Simulation summary

Crystal & Space group & Functional & Remark & Result & observed \\
\hline
vaterite-type gadolinium orthoborate & No. 15 & r2SCAN & the magnetic order is undecided & largest atomic magnetic moment 6.87 μB; μ$_{0M}$ 0.00 T; energy advantage of parallel spin alignment over the best alternative arrangement -2 meV per magnetic atom & saturation moment per atom = 1.32 μB (powder, 2 K, magnetisation saturated in 9 T) \\
GeRuO$_{4}$ & No. 65 & r2SCAN & - & largest atomic magnetic moment 1.07 μB; μ$_{0M}$ 0.00 T & - \\
HfZn$_{2}$ & No. 194 & PBEsol & the magnetic order is undecided & largest atomic magnetic moment 0.18 μB; μ$_{0M}$ 0.00 T; magnitude of the spin polarisation of the Fermi-level density of states 0.00 %; energy advantage of parallel spin alignment over the best alternative arrangement -1 meV per magnetic atom & - \\
MnNiAl$_{2}$ & No. 123 & r2SCAN & - & largest atomic magnetic moment 3.00 μB; μ$_{0M}$ 0.65 T; magnitude of the spin polarisation of the Fermi-level density of states 7 %; energy advantage of parallel spin alignment over the best alternative arrangement 12 meV per magnetic atom & Ni0.5Mn0.5Al (alloy, Pm-3m): saturation moment per atom = 0.385 μB (4 K, vibrating sample magnetometry) \\
PbVO$_{3}$ & No. 74 & r2SCAN+U & - & largest atomic magnetic moment 0.70 μB; μ$_{0M}$ 0.00 T; energy advantage of parallel spin alignment over the best alternative arrangement -1 meV per magnetic atom & - \\
FeNi3B2 & Fmm2 & r2SCAN & the magnetic order is undecided & largest atomic magnetic moment 2.55 μB; μ$_{0M}$ 0.68 T; magnitude of the spin polarisation of the Fermi-level density of states 48 %; energy advantage of parallel spin alignment over the best alternative arrangement 0.0 meV per magnetic atom & - \\
Co2Pt3O8 & C2/m & r2SCAN+U & - & largest atomic magnetic moment 2.51 μB; μ$_{0M}$ 0.00 T; energy advantage of parallel spin alignment over the best alternative arrangement -9.5 meV per magnetic atom & - \\
Ni$_{7}$GeO$_{12}$ & No. 146 & r2SCAN+U & - & largest atomic magnetic moment 1.62 μB; μ$_{0M}$ 0.51 T; energy advantage of parallel spin alignment over the best alternative arrangement 1 meV per magnetic atom & - \\
FeWO3N & P-1 & r2SCAN+U & - & largest atomic magnetic moment 3.95 μB; μ$_{0M}$ 0.00 T; energy advantage of parallel spin alignment over the best alternative arrangement -32 meV per magnetic atom & - \\
Mn7CoBi4Sb4 & P-1 & r2SCAN & - & largest atomic magnetic moment 4.03 μB; μ$_{0M}$ 0.91 T; magnitude of the spin polarisation of the Fermi-level density of states 27 %; energy advantage of parallel spin alignment over the best alternative arrangement 62.5 meV per magnetic atom & - \\
Mn$_{6}$Sc$_{2}$S$_{9}$ & No. 162 & r2SCAN & - & largest atomic magnetic moment 4.29 μB; μ$_{0M}$ 0.00 T; energy advantage of parallel spin alignment over the best alternative arrangement -63 meV per magnetic atom & - \\
Ba$_{4}$Mn$_{2}$O$_{7}$ & No. 64 & r2SCAN & - & largest atomic magnetic moment 3.10 μB; μ$_{0M}$ 0.00 T; energy advantage of parallel spin alignment over the best alternative arrangement -34 meV per magnetic atom & - \\
BaCo(SO4)2 & R-3 & HSE06 & the magnetic order is undecided & largest atomic magnetic moment 2.68 μB; μ$_{0M}$ 0.23 T; energy advantage of parallel spin alignment over the best alternative arrangement 0.0 meV per magnetic atom & - \\
pyrochlore Ca$_{2}$Ru$_{2}$O$_{7}$ & - & r2SCAN & - & largest atomic magnetic moment 1.37 μB; μ$_{0M}$ 0.00 T; energy advantage of parallel spin alignment over the best alternative arrangement -134 meV per magnetic atom & - \\
rock-salt manganese mononitride & - & r2SCAN & - & largest atomic magnetic moment 3.30 μB; μ$_{0M}$ 0.00 T; magnitude of the spin polarisation of the Fermi-level density of states 0.00 %; energy advantage of parallel spin alignment over the best alternative arrangement -121 meV per magnetic atom & MnN (θ, tetragonally distorted rocksalt, I4/mmm): ordered moment = 3.3 μB (for Mn, 298 K, neutron powder diffraction) \\
CuCr$_{2}$P$_{2}$N$_{5}$ & No. 36 & r2SCAN+rVV10 & - & largest atomic magnetic moment 2.61 μB; μ$_{0M}$ 0.00 T; energy advantage of parallel spin alignment over the best alternative arrangement -130 meV per magnetic atom & - \\
Y$_{2}$Rh & No. 139 & r2SCAN & the magnetic order is undecided & largest atomic magnetic moment 0.09 μB; μ$_{0M}$ 0.03 T; magnitude of the spin polarisation of the Fermi-level density of states 6 %; energy advantage of parallel spin alignment over the best alternative arrangement 2 meV per magnetic atom & - \\
KFePtO$_{4}$ & No. 13 & r2SCAN+U & - & largest atomic magnetic moment 3.99 μB; μ$_{0M}$ 0.00 T; energy advantage of parallel spin alignment over the best alternative arrangement -1 meV per magnetic atom & - \\
Ni$_{6}$Fe$_{3}$S$_{8}$ & No. 166 & r2SCAN & - & largest atomic magnetic moment 3.09 μB; μ$_{0M}$ 0.00 T; magnitude of the spin polarisation of the Fermi-level density of states 0.00 % & - \\
MgVN$_{2}$ & No. 13 & r2SCAN & - & largest atomic magnetic moment 0.71 μB; μ$_{0M}$ 0.00 T; energy advantage of parallel spin alignment over the best alternative arrangement -24 meV per magnetic atom & - \\
Zn$_{3}$FeB$_{6}$O$_{13}$ & No. 8 & r2SCAN+U & the magnetic order is undecided & largest atomic magnetic moment 3.35 μB; μ$_{0M}$ 0.22 T; energy advantage of parallel spin alignment over the best alternative arrangement 0.0 meV per magnetic atom & - \\
MnNiAs & Pnma & r2SCAN & - & largest atomic magnetic moment 3.92 μB; μ$_{0M}$ 1.12 T; magnitude of the spin polarisation of the Fermi-level density of states 78 %; energy advantage of parallel spin alignment over the best alternative arrangement 18 meV per magnetic atom & - \\
Mn$_{2}$YSi$_{2}$ & I4/mmm & r2SCAN & - & largest atomic magnetic moment 2.38 μB; μ$_{0M}$ 0.00 T; magnitude of the spin polarisation of the Fermi-level density of states 0.00 %; energy advantage of parallel spin alignment over the best alternative arrangement -28 meV per magnetic atom & ordered moment = 2.4 μB (for Mn) \\
Co$_{3}$Mn$_{5}$O$_{16}$ & No. 8 & r2SCAN+U & - & largest atomic magnetic moment 2.66 μB; μ$_{0M}$ 0.10 T; energy advantage of parallel spin alignment over the best alternative arrangement -6 meV per magnetic atom & - \\
Nb2PdTe6 & P-31m & r2SCAN+rVV10 & the magnetic order is undecided & largest atomic magnetic moment 0.49 μB; μ$_{0M}$ 0.06 T; magnitude of the spin polarisation of the Fermi-level density of states 32 %; energy advantage of parallel spin alignment over the best alternative arrangement 0.5 meV per magnetic atom & - \\
VF$_{4}$ (vanadium(IV) fluoride) & No. 53 & r2SCAN+U+rVV10 & - & largest atomic magnetic moment 0.75 μB; μ$_{0M}$ 0.00 T; energy advantage of parallel spin alignment over the best alternative arrangement -8 meV per magnetic atom & - \\
Fe2CoNi3 & Cmmm & r2SCAN & - & largest atomic magnetic moment 3.05 μB; μ$_{0M}$ 1.74 T; magnitude of the spin polarisation of the Fermi-level density of states 46 %; energy advantage of parallel spin alignment over the best alternative arrangement 99 meV per magnetic atom & - \\
Ba$_{2}$CrOsO$_{6}$ & No. 225 & r2SCAN & - & largest atomic magnetic moment 2.28 μB; μ$_{0M}$ 0.00 T; energy advantage of parallel spin alignment over the best alternative arrangement -282 meV per magnetic atom & - \\
Ti3Ni20P6 & R3m & r2SCAN & the magnetic order is undecided & largest atomic magnetic moment 0.48 μB; μ$_{0M}$ 0.09 T; magnitude of the spin polarisation of the Fermi-level density of states 9 % & - \\
FeNbO$_{4}$ (ferric niobate) & No. 18 & r2SCAN+U & - & largest atomic magnetic moment 3.91 μB; μ$_{0M}$ 0.00 T; energy advantage of parallel spin alignment over the best alternative arrangement -126 meV per magnetic atom & - \\
Ca3CoN3 & P63/m & r2SCAN & the magnetic order is undecided & largest atomic magnetic moment 2.24 μB; μ$_{0M}$ 0.00 T & - \\
FeAsO$_{4}$ (iron(III) arsenate) & No. 65 & HSE06 & - & largest atomic magnetic moment 4.01 μB; μ$_{0M}$ 0.00 T; energy advantage of parallel spin alignment over the best alternative arrangement -6 meV per magnetic atom & FeAsO4 (P21/c): ordered moment = 4.01 μB (for Fe, 4.2 K, time-of-flight neutron powder diffraction) \\